Computed values

- Na2TeO3 (space group P21/c): r2SCAN+rVV10 V/N 13.9 Å³ per atom [experiment: volume 14.67 Å³/atom (diffraction)]
- Ca<sub>3</sub>Pt<sub>2</sub>Cu (space group Pnma), (101) surface: RPBE (remark: on (101), next to Ca, Cu and Pt) RPBE energy barrier for dissociative chemisorption of N<sub>2</sub>(g) 2.34 eV, RPBE energy of the N<sub>2</sub> dissociation transition state relative to the gas-phase molecule and clean surface 2.343 eV
- ilmenite NaSbO<sub>3</sub> (space group R-3): r2SCAN meta-GGA bulk modulus K 85 GPa
- CoSn-type PtTl: r2SCAN+rVV10 magnetic moment 0.00 μB per atom